compound; symmetry; case; experiment; functional; remark; magnetization M [μB/atom]
Co₄Al₃Fe; P4/mmm; +2% (100) biaxial strain; -; PBE; -; 0.67
chromium disulfide (CrS₂); P3̄m1; +1.2% strain applied along the [11̄00] axis; -; LDA; -; 0.69
MnPt3; P4/mmm; -; MnPt3 (Cu3Au type, Pm-3m): saturation moment per atom 1.01 μB (0 K, ordered state); vdW-DF2; not the ground state; 0.00
manganese nickel nitride (Mn₃NiN); Pm3̄m; +1.5% axial strain along [001] at fixed cross-section; -; PBEsol; -; 1.48
KMn₄Fe₃O₁₂; Im3̄; -; -; r2SCAN; -; 0.05
Mn₂Pt₂SnSb; R3m; -; -; PBEsol; -; 1.22
CaY₂CrO₆; R3̄; -1% (0001) biaxial strain; -; PBEsol; -; 0.20
Rb2Co6O7; Pnnm; -; -; r2SCAN; -; 0.00
GdYO3; P3m1; -; -; PBEsol; -; 1.40
L12 Pd₃Fe; Pm3̄m; -; saturation moment per atom 1.1 μB (Cu3Au type, polycrystal, atomically ordered, extrapolated to 0 K, magnetisation); PBEsol; -; 1.07
Fe₅CdO₈; F4̄3m; at a pressure of 6 GPa; -; PBE; -; 1.00
Fe₃Co; Cmmm; -1.5% strain applied along the [010] axis; unstrained Fe0.75Co0.25 (alloy, Im-3m): saturation moment per atom 2.45 μB (magnetization); LDA; -; 2.26
Co₂PtNi; Cmmm; -; -; LDA; -; 1.11
Be3Ti; R-3m; +1.6% uniaxial strain along [11-20]; -; r2SCAN; -; 0.23
CrAl₂N₃; Pmmn; -; -; r2SCAN; not the ground state; 0.50
ZrNbTi₂O₈; C222; -; -; PBEsol; -; 0.03
cubic CoZrF6; Fm-3m; -; -; r²SCAN+rVV10; -; 0.38
Li₂MnO₂; P3̄m1; +1.5% axial strain along [0001] at fixed cross-section; -; LDA; -; 1.00
CrFeB2; Pmc21; -; -; PBE; -; 0.55
Fe₉Pt₂Pd; P4/mmm; -; -; PBE; -; 2.13
ScBi₂FeO₆; R3; +1% (0001) biaxial strain; -; HSE06; -; 0.50
SnReS₄; P3m1; at a pressure of 1.5 GPa; -; rev-vdW-DF2; -; 0.14
Hf₃V₆W₄As; P6₃/mmc; -; -; PBE; -; 0.00
CoNi2Cu2; R3m; +1.5% biaxial strain in the (0001) plane, other dimensions held; -; PBEsol; -; 0.46